BaZrPI [No. 160] (-0.8% (10-10) biaxial strain) was studied in DFT (PBEsol), where its strain normal to the (10-10) plane equals 0.835 %.

Re<sub>2</sub>AgIn [No. 123] (in the Re<sub>2</sub>AgAl lattice) was studied in DFT (PBEsol), where its theoretical band gap equals 0.00 eV.

NiCoO<sub>2</sub> [No. 166] was studied in DFT (PBEsol), where its density equals 6.671 g/cm³, its mean distance to the nearest neighbour equals 1.820 Å, its lattice constant a equals 2.781 Å, its lattice constant c equals 16.69 Å and its mean distance from the Ni site to its 2 nearest neighbours equals 1.800 Å.

tetragonal perovskite BaTiO<sub>3</sub> was studied in rev-vdW-DF2, where its theoretical smallest direct gap equals 2.209 eV. Experiment gives it a smallest direct gap of 3.05 eV (tetragonal, single crystal, 298 K, from k^2 extrapolation, optical absorption edge).

Pt2GaSb [Pmn21] was studied in DFT (PBEsol), where its density of states within about 0.2 eV of the Fermi level equals 0.259 states/eV per atom.

Ti3Nb2N5 [R-3m] (at 3 GPa) was studied in r2SCAN meta-GGA, where its density of states within about 0.2 eV of the Fermi level equals 0.406 states/eV per atom.

Within DFT (PBE), zinc blende AlN (+1% strain applied along the [001] axis) is found to have a static dielectric constant of 8.6. Experiment gives AlN (F-43m) a static permittivity of 8.07 (film, from the ellipsometric dielectric function).

Within rSCAN, InGa<sub>7</sub>Se<sub>7</sub>S [No. 156] is found to have a theoretical band gap of 1.32 eV.

Within r2SCAN meta-GGA, Li<sub>2</sub>AsCl [No. 187] (external pressure of 2 GPa) (remark: doubtful) is found to have a density of states within about 0.2 eV of the Fermi level of 0.089 states/eV per atom.

Within GW (G0W0@PBE), InGaAlP3 [P3m1] is found to have a theoretical smallest direct gap of 1.810 eV.

Within DFT (PBEsol), Cu<sub>2</sub>CdSn [No. 187] (+2.4% (11-20) biaxial strain, out-of-plane dimension fixed) (remark: doubtful) is found to have an energy relative to the unstrained cell of 12.53 meV/atom.

Within DFT-LDA, Ga6N5P [P-6m2] is found to have a volume of 16.3 Å³/atom.

Within DFT (PBE), HfZrO4 [P-4m2] (+1.2% biaxial strain in the (001) plane) is found to have a volume of 11.7 Å³/atom.

Within GFN1-xTB (tight binding), In3AlN4 [Pm] (+0.75% biaxial strain in the (100) plane) is found to have an energy relative to the unstrained cell of 0.833 meV/atom and a mean in-plane stress, positive in tension of 1.089 GPa.

Within DFT (PBEsol), VNbO<sub>4</sub> [No. 65] is found to have a lattice constant a of 6.568 Å, a lattice constant b of 6.661 Å, a lattice constant c of 2.954 Å, a density of 5.341 g/cm³ and a mean distance to the nearest neighbour of 1.972 Å.

Within r2SCAN+D3(BJ), ZrSn<sub>2</sub>S<sub>6</sub> [No. 12] is found to have an electron effective mass of 0.78 m_e.